First-principles data

With HISS, we obtain for orthorhombic Ag1 Au2 Ca1 In3 Y2 [Amm2] a calculated electronic band gap of 0.0 eV.
With HSE06, we obtain for beta-PtO2 [Pnnm] a calculated electronic band gap of 2.1 eV. Experimentally, PtO2 (P-3m1) has a band gap of 1.3 eV (film, optical).
With optB88-vdW, we obtain for orthorhombic Ge1 Nb1 Si1 Zr1 [Pmmm] ((100) biaxial strain, ε = +1%) a calculated electronic band gap of 0.0 eV.
With r2SCAN, we obtain for cubic titanium [Fm-3m] a calculated electronic band gap of 0.0 eV. When Ti (P63/mmc) is measured, the band gap is 0 eV (a metal, no gap).
Calculations on tetragonal Ga1 Mg4 Pb1 [P4/mmm] with r2SCAN yield a calculated electronic band gap of 0.0 eV.
With PBEsol, we obtain for cubic erbium dialuminide [Fd-3m] ((001) biaxial strain, ε = +1.6%) a calculated electronic band gap of 0.0 eV.
With r²SCAN0, we obtain for C2I4O2Pt2 [C2/c] (at 4 GPa) a calculated electronic band gap of 3.1 eV.
With HSE06, we obtain for Pd8Tl [I4/mmm] a calculated electronic band gap of 0.0 eV.
Calculations on orthorhombic As1 Sb2 Se1 Y4 [Imma] (Imma chemical order, 62% hetero-pairs) with HISS yield a calculated electronic band gap of 0.0 eV.
Calculations on orthorhombic Ba1 F6 Pb1 Sr1 [Imm2] (+1% [100] uniaxial strain) with optPBE-vdW yield a calculated electronic band gap of 5.0 eV.
With HSE06, we obtain for tetragonal Al4 Au1 Ga2 La1 [P4/mmm] a calculated electronic band gap of 0.0 eV.
With HSE06, we obtain for rhombohedral Al3 As3 In4 P4 [R3m] a calculated electronic band gap of 1.6 eV.